Computed values

hexagonal Mg2Ga (space group P-62m) | r²SCAN | volume: 19.7 Å³ per atom [observed: Mg2Ga (P-62c): volume = 20.15 Å³/atom (diffraction)]
cubic NaCaAu4 (space group F-43m) | linear response in PBEsol | λe-ph: 0.25